Computed values

| formula | space group | system | method | remark | result | lab value |
|---|---|---|---|---|---|---|
| tetragonal TaBa2O4 | I4/mmm, no. 139 | - | DFT-PBEsol | - | N(E) within ~0.2 eV of E_F 0.302 states/eV per atom; G_VRH 55.39 GPa; Young's modulus E in the Hill approximation 145.0 GPa; elastic tensor component C11 242.6 GPa; elastic tensor component C12 62.70 GPa; elastic tensor component C13 79.39 GPa | - |
| MgBi2N | P63/mmc | - | DFT-PBEsol | doubtful | N(E) within ~0.2 eV of E_F 0.398 states/eV per atom | - |
| Ni2AuIn4 | R-3m | - | AM05 | - | N(E) within ~0.2 eV of E_F 0.466 states/eV per atom | - |
| trigonal Sn2Ag7 | P-3m1, no. 164 | - | MS0 | - | N(E) within ~0.2 eV of E_F 0.233 states/eV per atom | - |
| Mn5Ru | Amm2 | - | vdW-DF2 | - | N(E) within ~0.2 eV of E_F 1.465 states/eV per atom | - |
| tetragonal Ir2SrSi2 | I4/mmm, no. 139 | uniaxially strained by +3% along [100] | WC | - | N(E) within ~0.2 eV of E_F 0.277 states/eV per atom; energy relative to the unstrained structure 10.79 meV per atom; stress along the uniaxial loading direction (positive for tension) 6.642 GPa | - |
| tetragonal Cu4Ti3 | I4/mmm, no. 139 | -2.4% equibiaxial strain in (001) | DFT-PBEsol | - | N(E) within ~0.2 eV of E_F 0.522 states/eV per atom; spin polarisation near the Fermi level -1.20 %; highest spin moment of any atom 0.262 μ_B; energy relative to the unstrained structure 11.27 meV per atom | unstrained Cu4Ti3 (I4/mmm): ordered moment = 0.17 μB (single crystal, for Ti, 5 K, single-crystal neutron diffraction) |
| rhombohedral Pt3Rh2 | R-3m, no. 166 | - | vdW-DF | - | N(E) within ~0.2 eV of E_F 1.699 states/eV per atom | - |